NiWO4 (P2/c), +1.5% biaxial strain in the (010) plane / hybrid DFT (HSE06) (remark: not the ground state) / calculated band gap 3.60 eV; vs observed: unstrained NiWO4 (monoclinic wolframite, P2/c): band gap 3.0 eV (powder, 300 K, optical absorption)
monoclinic Mo3Si4Ge2 (C2, No. 5) / DFT (r2SCAN) / highest Gamma-point phonon wavenumber of the calculated cell 398.8 1/cm / excess enthalpy over a mechanical mixture of P6222 MoSi2 and P6222 MoGe2 27.21 meV atom⁻¹
tetragonal GaAlPSb (P-4m2, No. 115), at 1.5 GPa / MS0 / calculated min. direct gap 0.852 eV
Al6SbAs5 (Cm) / DFT (r2SCAN) / calculated min. direct gap 0.431 eV
orthorhombic Ta4NbW (Amm2, No. 38) / PET-OMAD-S (machine-learned potential) / compression modulus 184 GPa
tetragonal FeAuNi (I4mm, No. 107) / SCAN / net magnetic moment μ 1.28 μ_B/atom
trigonal In8N5P3 (P3m1, No. 156) / DFT (PBEsol) / G_VRH 37.36 GPa / VRH Young's modulus 99.17 GPa / elastic tensor component C11 146.6 GPa / elastic tensor component C12 69.13 GPa / elastic tensor component C13 66.59 GPa / elastic tensor component C33 164.9 GPa
trigonal Hf2TiSe3Te3 (P3m1, No. 156), +4.5% uniaxial strain along [11-20] / rVV10 / lowest optical phonon frequency at Γ (imaginary shown as negative) 17.58 1/cm
rhombohedral InAlPSb (R3m, No. 160), -3.6% biaxial strain in the (0001) plane / DFT (r2SCAN) / density of electronic states g(E) within roughly 0.2 eV on either side of the Fermi level 0.113 states/eV per atom / strain-induced change in total energy 27.93 meV atom⁻¹ / average in-plane normal stress (+ tensile, − compressive) -4.564 GPa
orthorhombic Zr3Ga5 (Pmmm, No. 47) / DFT (PBEsol) / cell volume per atom 17.6 Å³/atom
cubic TiRhCuGa (F-43m, No. 216) / PET-OMat-S (machine-learned potential) / lowest optical phonon frequency at Γ (imaginary shown as negative) 103.6 1/cm
tetragonal K2HfBrI5 (I4mm, No. 107) / DD-r2SCANH+SOC / calculated band gap 3.75 eV